Formula	Space group	System	measured	Method	Remark	Result
willemite-II Si3N4	I-43d, No. 220	Ga at the Si position, 1/12 substitution	-	DFT (PBEsol)	-	a-axis lattice constant 6.501 Å; average distance from the dopant site to its 4 nearest neighbors 1.900 Å; change in average atomic volume 2.073 %
B2 SrCd	-	In at the Cd position, 12.5% In-doped	-	RPBE	doubtful: the k-mesh, or the interpolation on it, may be too coarse	N(E) within ~0.4 eV of EF 0.709 states/eV per atom
AlSc2N3	Immm, No. 71	(001)-oriented surface, 13.9 Å thin film	-	DFT (PBE)	-	electron affinity (EA) 2.7 eV
ordered In0.5Ga0.5N	I-42d, No. 122	(110)-oriented surface, 3.4 Å thin film	-	RPBE	-	electron affinity (EA) 3.7 eV
CdO	F-43m, No. 216	(110)-oriented surface, 5.4 Å thin film	-	DFT-LDA	-	electron affinity (EA) 5.2 eV
Bi3Sb	Cm, No. 8	-	-	DFT (PBE)	-	smallest interatomic separation 3.029 Å
ordered Hf0.5Ti0.5O2	C2/m, No. 12	-	-	DFT (PBEsol)	-	volume per atom 13 A^3/atom
SnPt3S8	P-3m1, No. 164	-	-	HSE06 hybrid DFT	-	theoretical energy gap 0.8 eV
ZrNi4As2	P42/mnm, No. 136	(001)-oriented surface, 3.7 Å thin film	-	DFT (PBEsol)	-	E_surf 1.7 J/m2
ordered Ge0.5SiSn0.5C	P3m1, No. 156	Al at the Si position (site 2 of 4), 1/12 substitution	-	DFT (PBEsol)	-	energy of substitution 0.1 eV
TaNbV2Se10	Cm	-	-	r2SCAN+rVV10	doubtful: it includes the strain energy of another functional's geometry	E_form -0.5 eV atom⁻¹
AgAlO2	P63/mmc, No. 194	Sn at the Al position, 1/8 substitution	-	DFT (PBEsol)	doubtful	energy of substitution 5.4 eV
3R-MoTe2	R3m	-	MoTe2 (P21/m): formation enthalpy -84 kJ/mol (powder, 298.15 K, quoted from O'Hare and Hope)	rev-vdW-DF2	-	E_form -0.3 eV atom⁻¹
HfZr5N6	C2/m, No. 12	(100)-oriented surface, 20.7 Å thin film	-	r2SCAN meta-GGA	doubtful: the k-mesh, or the interpolation on it, may be too coarse	N(E) within ~0.2 eV of EF 0.334 states/eV per atom
ordered In0.5Ga0.5Se	-	Pb at the In position in a sheet, 1/9 substitution	-	r2SCAN+rVV10	doubtful	net spin magnetization integrated over the cell 1 μ_B
FeNiB2	Amm2, No. 38	(010)-oriented surface, 8.4 Å thin film	-	DFT-LDA	-	E_surf 3.5 J/m2
RbO3Br	R3m	-	a = 6.218, c = 8.099 Å (298 K, X-ray powder diffraction)	r2SCAN meta-GGA	-	a-axis lattice constant 6.204 Å; unit-cell edge length c 8.091 Å; ρ 3.942 g/cm^3; ⟨dNN⟩ 1.944 Å; smallest interatomic separation 1.664 Å
body-centered cubic Li	-	-	volume 21.63 Å³/atom (293 K, diffraction)	PET-MAD-S 1.6 (machine-learned potential)	-	volume per atom 21 A^3/atom
2H-SiC	P63mc, No. 186	N at the C position, 5.56% N-doped	-	r2SCAN meta-GGA	-	a-axis lattice constant 3.076 Å; unit-cell edge length c 5.024 Å; average distance from the dopant site to its 4 nearest neighbors 1.908 Å; change in average atomic volume -0.362 %
B3P2As	I-4m2, No. 119	neutral B monovacancy (next to 4 P), 30-atom cell, chemical potentials of the pure elements	-	r2SCAN meta-GGA	-	defect formation enthalpy ΔHf 4.2 eV
H4MnO2Cl2	C2/m, No. 12	-	-	DFT (PBEsol)	not the ground state	net magnetization 0.6 Bohr magnetons per atom
ordered Al0.125Ga0.875As0.5Sb0.5	Pm, No. 6	-	-	AM05	-	E_form -0.2 eV atom⁻¹
TiNbRu2	Fm-3m, No. 225	(110)-oriented surface, 6.6 Å thin film	-	PET-OMAD-S (machine-learned potential)	-	E_surf 2.3 J/m2
ordered Sr1.5Ca0.5AsH	Fmmm, No. 69	-	-	DFT (PBE)	-	volume per atom 26 A^3/atom
Cd6SSe5	P3m1	-	-	DFT (PBEsol)	-	a-axis lattice constant 4.277 Å; unit-cell edge length c 20.95 Å
Al4PAs2Sb	P3m1	(11-20) surface, 8.2 Å film	-	DFT (PBE)	-	electron affinity (EA) 3.8 eV
SnGeS2Se2	-	sheet	-	r2SCAN meta-GGA	-	a-axis lattice constant 3.636 Å; lattice constant b 6.307 Å; height difference Δz between the highest and lowest atoms 2.986 Å
LaCuOS	P4/nmm	-	-	r2SCAN meta-GGA	-	E_form -2.3 eV atom⁻¹
hexagonal close-packed Lu	-	(0001)-oriented surface, 21.9 Å thin film	-	PBE+D3(BJ)	doubtful: it includes the strain energy of another functional's geometry	E_surf 1.4 J/m2
ordered Sc0.25In0.25Al0.5N	Imma, No. 74	-	-	DFT (PBE)	doubtful: it includes the strain energy of another functional's geometry	E_form -1.1 eV atom⁻¹
FePd	R-3m	(11-20) surface, 5.4 Å film	-	DFT (PBE)	-	N(E) within ~0.2 eV of EF 0.856 states/eV per atom; electron spin polarization in an energy window around EF -70.05 %; maximum atom-resolved spin moment 3.049 μ_B
GaSe	-	Bi at the Se position in a sheet, 1/18 substitution	-	DFT (PBE)	-	energy of substitution 2.3 eV